HSEsol gives a ZnAs2(001) slab [#96] (4.8 Å thin film) a calculated band gap of 1.93 eV. In the lab, bulk ZnAs2 (P21/c) shows a band gap of 1.05 eV (a direct gap, at an unstated temperature, from exciton absorption spectra). vdW-DF2 predicts that the point defect Fe_Co (next to 9 Co and 3 Ru) in Ru2Co5Ni3 [#156] (20% Fe doping) (remark: doubtful) has a total spin magnetic moment of the cell of 8.699 μ_B. r2SCAN predicts that a SnHgS2(11-20) slab [#166] (3.6 Å thin film) has a nearest-neighbor distance averaged over all atoms of 2.654 Å, a film thickness (nucleus to nucleus) of 2.581 Å and a minimum nearest-neighbour distance of 2.411 Å. SevenNet-l3i5 (machine-learned potential) predicts that TaIrCuNi3 [#160] has a speed of sound (shear waves, polycrystal) of 2.137 km/s and a Debye temperature from elastic constants of 309.8 K.